Simulation summary

monoclinic Ge<sub>3</sub>SiC (0 1 0) [Cm], 5.5 Å film
functional: optB88-vdW
remark: doubtful: it includes the strain energy of another functional's geometry
surface energy: 1.0 J/m2

monoclinic hafnium titanium selenide Hf<sub>3</sub>Ti<sub>2</sub>Se<sub>10</sub> [C2/m], two-dimensional crystal, 2 layers
functional: HSE06+D3
mean distance to the nearest neighbour: 2.592 Å
height between the outermost atoms: 9.519 Å
mean spacing of the layers: 6.309 Å

TaIr [Pmma]
functional: r²SCAN
lattice constant a: 13.79 Å
lattice constant b: 2.862 Å
lattice constant c: 4.823 Å
measured: a = 13.661, b = 2.83, c = 4.803 Å (diffraction, on the paper's own axes)

α-NaVO<sub>3</sub> (0 0 1), 11.1 Å film
functional: r²SCAN+D3(BJ)
electron affinity: 3.8 eV

orthorhombic titanium vanadium oxide TiVO<sub>4</sub> [Pca2<sub>1</sub>], antimony at the vanadium position (Sb<sub>V</sub>), 1 in 8
functional: PBEsol
remark: doubtful: the cell isn't fully relaxed
net spin moment of the cell: 8 μB
largest spin moment on one atom: 0.906 μB

hR24-WB<sub>3</sub> [R-3m], aluminum at the boron position (AlB), 1 in 24
functional: PBEsol
density of states within about 0.4 eV of the Fermi level: 0.113 states/eV per atom

YGe [I41/amd]
functional: r²SCAN+rVV10
remark: doubtful: it includes the strain energy of another functional's geometry
energy of formation: -1.0 eV/atom

monoclinic Pd<sub>5</sub>Au<sub>7</sub> intermetallic [C2/m], (1 0 0) facet, 6.4 Å film
functional: PBEsol
remark: doubtful
density of states within about 0.2 eV of the Fermi level: 0.730 states/eV per atom

tetragonal Sc<sub>3</sub>Zn<sub>2</sub>Ga intermetallic [P4/mmm], (1 1 0) facet, 7.0 Å film
functional: r²SCAN
computed band gap: 0.0 eV

ZrNb2N3 [R32], neutral Nb-on-Zr antisite, 48-atom cell, from the pure elements
functional: r²SCAN+D3(BJ)-ATM+SOC
remark: doubtful: it includes the strain energy of another functional's geometry
defect formation energy: 1.1 eV

orthorhombic Ti<sub>6</sub>CO<sub>2</sub> (0 0 1) [Pnnm], 13.3 Å film
functional: r²SCAN+D3(BJ)-ATM
work function: 3.1 eV

Co11Pb5 [Pm-3m]
functional: LDA
bulk modulus: 149 GPa